DFT results

| Crystal | Symmetry | Theory | Volume [A^3/atom] | measured |
|---|---|---|---|---|
| lacunar spinel GaNb4S8 | - | r²SCAN | 19.4 | volume 19.15 Å³/atom (50 K, diffraction) |
| L12 ScRh3 | - | PET-OMat (a learned potential that was trained on PBE), at its own relaxed structure and not DFT's | 15.1 | volume 14.93 Å³/atom (diffraction) |
| Li2In2GeSe6 | Cc | BEEF-vdW | 27.6 | volume 25.68 Å³/atom (296 K, diffraction) |
| KB6 | Pm-3m | HSE06+D3 | 10.4 | - |
| Eu3In2P4 | Pnnm | RPBE | 26.4 | volume 25.59 Å³/atom (90 K, diffraction) |
| monoclinic NaSbS2 | C2/c | vdW-DF2 | 26.2 | NaSbS2 (P-1): volume 23.95 Å³/atom (diffraction) |
| RbTbSe2 | R-3m | r²SCAN+rVV10 | 30.3 | volume 30.37 Å³/atom (153 K, diffraction) |
| Cs3As | P63cm | HSEsol | 45.5 | volume 46.77 Å³/atom (293 K, diffraction) |
| aluminate sodalite Ca4Al6WO16 | I-43m | revTPSS | 15.4 | volume 14.85 Å³/atom (diffraction) |
| pyrite-type OsS2 | Pa-3 | optB86b-vdW | 15.0 | volume 14.79 Å³/atom (diffraction) |
| Hf2InC MAX phase | - | vdW-DF3-opt2 | 17.4 | - |
| Ti2InC | P63/mmc | optB88-vdW | 15.1 | - |
| LaPdBi | F-43m | RPBE | 28.9 | - |
| rock-salt CoO | Fm-3m | MS2 | 9.5 | volume 9.68 Å³/atom (diffraction) |
| ferroelectric LiNbO3 | - | r²SCAN+D4 | 10.5 | volume 10.61 Å³/atom (293 K, diffraction) |
| K2ReH9 | P-62m | HSEsol | 11.7 | volume 12.23 Å³/atom (diffraction) |
| Pd2Al | Pnma | GGA-PBEsol | 14.1 | - |
| β-Ag2MoO4 | - | rVV10 | 14.8 | volume 14.45 Å³/atom (298 K, diffraction) |
| zinc-blende ZnSe | F-43m | HSE06 | 23.2 | volume 22.76 Å³/atom (diffraction) |
| LiCaAlF6 | P-31c | rVV10 | 11.8 | volume 11.63 Å³/atom (diffraction) |
| tetradymite-type Sb2Te2Se | - | AM05 | 30.6 | volume 30.32 Å³/atom (302 K, diffraction) |
| wurtzite InN | - | PET-MAD (a learned potential that was trained on r²SCAN), at its own relaxed structure and not DFT's | 15.6 | volume 15.39 Å³/atom (diffraction) |
| NaMnF3 | Pnma | vdW-DF3-opt2 | 12.6 | volume 12.76 Å³/atom (diffraction) |
| CsCuZrS3 | Cmcm | rVV10 | 24.2 | - |